(110) ZrPbO$_{4}$ surface (I4$_{1}$md), t$_{film}$ = 4.9 Å
functional: HSE06
calculated energy band gap: 2.76 eV

Pt$_{2}$GaSi (P2$_{1}$/m), neutral Ga$_{i}$ defect, supercell size: 32 atoms, reference: pure elements
functional: HSE06
remark: doubtful: it includes the strain energy of another functional's geometry
formation energy E$_{f}$: 2.51 eV

(101) Ta$_{5}$Mo$_{4}$Ni surface (P4/mmm), t$_{film}$ = 9.4 Å
functional: PBEsol
E$_{vac}$ − E$_{F}$: 3.71 eV

Y$_{2}$NiZn$_{7}$ (P$\bar{4}$m2), neutral V$_{Zn}$ defect (site 5 of 5), 30-site supercell
functional: r2SCAN+rVV10
DOS near E$_{F}$ (about ±0.4 eV): 0.555 states/eV per atom

MoV$_{3}$S$_{8}$ (P1)
functional: rVV10
DOS near E$_{F}$ (about ±0.4 eV): 0.484 states/eV per atom
spin polarization near the Fermi level: -19.11 %
maximum spin magnetic moment on a single atom: 0.807 μB

beta′-Mg$_{9}$Si$_{5}$, Mo$_{Mg}$ defect (11-fold site), 1/18 substitution
functional: r2SCAN
a-axis lattice constant: 7.125 Å
cell length c: 12.05 Å
average distance from the dopant site to its 11 nearest neighbors: 2.943 Å
relative change in mean atomic volume: -2.944 %

SrSnO$_{3}$ (strontium tin oxide) (Imma), vanadium replacing tin, 1/6 substitution
functional: DD-RSH-CAM
calculated HOMO-LUMO gap: 5.511 eV
cell spin magnetic moment: 1 μB
maximum spin magnetic moment on a single atom: 0.893 μB

Sn7SiGe8 (P1), neutral Ge vacancy (site 2 of 8), 32-atom cell
functional: r2SCAN
average outward breathing displacement of the defect's nearest neighbours: -0.477 Å
largest host-atom relaxation distance: 1.405 Å

TiTaMo$_{4}$ (Cmmm), neutral V$_{Mo}$ defect (site 2 of 2), 36-site supercell
functional: r2SCAN+SOC
DOS near E$_{F}$ (about ±0.4 eV): 0.700 states/eV per atom

KAuS$_{3}$ (C2/c), neutral V$_{K}$ defect, 30-site supercell
functional: HSE06
calculated largest energy gap near the Fermi level: 2.311 eV
calculated HOMO-LUMO gap: 0.000 eV

ordered ZnGeP$_{1.5}$As$_{0.5}$ (C2)
functional: SevenNet-l3i5+D3(BJ) (machine-learned potential)
incompressibility: 76 GPa

ZrCr$_{6}$P$_{4}$ (P$\bar{6}$m2), neutral C$_{i}$ defect, 33-site supercell
functional: PBEsol
DOS near E$_{F}$ (about ±0.4 eV): 0.919 states/eV per atom
spin polarization near the Fermi level: 11.50 %
cell spin magnetic moment: 6.549 μB
maximum spin magnetic moment on a single atom: 0.701 μB

CsInBiH (P3m1), (11-20) surface, 7.1 Å film
functional: AM05
valence band maximum below the vacuum level: 3.25 eV

PdGeTe (P2$_{1}$3), neutral Pd$_{Ge}$ defect, 24-site supercell
functional: r2SCAN
DOS near E$_{F}$ (about ±0.4 eV): 0.354 states/eV per atom

L21 TaCo$_{2}$Al
functional: LDA
DOS near E$_{F}$ (about ±0.2 eV): 0.882 states/eV per atom
average Fermi velocity: 2.280 10⁵ m/s
spin polarization near the Fermi level: -6.56 %
maximum spin magnetic moment on a single atom: 0.711 μB
experiment: ordered moment 0.75 μB (for Co)

VTe$_{2}$ (vanadium(IV) telluride) (P$\bar{3}$m1), Ti$_{V}$ defect, 1/9 substitution
functional: HSEsol
cell spin magnetic moment: 11.19 μB
maximum spin magnetic moment on a single atom: 1.899 μB

(100) Zr$_{8}$Au surface (I4/mmm), t$_{film}$ = 19.1 Å
functional: LDA
DOS near E$_{F}$ (about ±0.2 eV): 1.322 states/eV per atom

ScSeCl (Pmmn)
functional: HISS
calculated energy band gap: 2.75 eV

TaNbW$_{2}$C$_{3}$ (R3m), neutral V$_{W}$ defect (3-fold site), supercell size: 28 atoms, reference: pure elements
functional: PBEsol
formation energy E$_{f}$: 2.42 eV

Co$_{2}$FeGe (Pm$\bar{3}$m)
functional: HSE06
remark: doubtful
spin polarization near the Fermi level: 56.17 %

(010) Ta$_{5}$Ru surface (Cmmm), t$_{film}$ = 6.8 Å
functional: r2SCAN
E$_{vac}$ − E$_{F}$: 4.87 eV

InGa$_{2}$P$_{2}$Sb (Imm2), Ge$_{P}$ defect (next to 4 Ga), 1/10 substitution
functional: HSE06
calculated largest energy gap near the Fermi level: 0.540 eV
calculated HOMO-LUMO gap: 0.000 eV

(001) YbPdZn surface (Pnma), t$_{film}$ = 3.9 Å
functional: r2SCAN
mean NN distance: 2.577 Å
distance between the top and bottom atomic planes of the slab: 2.841 Å
shortest interatomic distance d$_{min}$: 2.492 Å

CaZnGe (P$\bar{6}$m2)
functional: r2SCAN
a-axis lattice constant: 4.234 Å
cell length c: 12.69 Å

ordered In$_{0.2}$Ga$_{0.8}$P (R3m)
functional: MACE-MPA-0+D3(BJ) (machine-learned potential)
lowest ω$_{opt}$(Γ) (< 0 if imaginary): 46.59 cm⁻¹

Ba$_{2}$BiTaO$_{6}$ (C2/m), Ru$_{Ta}$ defect, 1/4 substitution
functional: r2SCAN
substitutional energy: 7.22 eV

scheelite-type strontium molybdate(VI), As$_{Mo}$ defect, 1/4 substitution
functional: PBEsol
cell spin magnetic moment: 1 μB
maximum spin magnetic moment on a single atom: 0.155 μB

(010) NiAuZn$_{3}$ surface (P2$_{1}$/m), t$_{film}$ = 5.5 Å
functional: HSE06
remark: doubtful: it includes the strain energy of another functional's geometry
surface energy: 1.28 J/m²

Y2RuNi (Fm-3m), (110) surface, 7.1 Å film
functional: PBEsol
calculated energy band gap: 0.00 eV

KNaPdS$_{2}$ (Cmc2$_{1}$)
functional: r2SCAN
electron effective mass m*: 0.77 m_e

TaWMo$_{2}$Se$_{8}$ (Cm), neutral Mo$_{i}$ defect, supercell size: 24 atoms, reference: pure elements
functional: PET-OMat-S (machine-learned potential)
remark: doubtful: it includes the strain energy of another functional's geometry
formation energy E$_{f}$: 1.69 eV

Sc$_{5}$SiSe$_{4}$, (100)-cut slab, slab thickness ca. 9 Å, Miller indices {310} in the underlying cubic lattice, S substitution at the outermost Se positions
functional: HSE12s
calculated energy band gap: 0.00 eV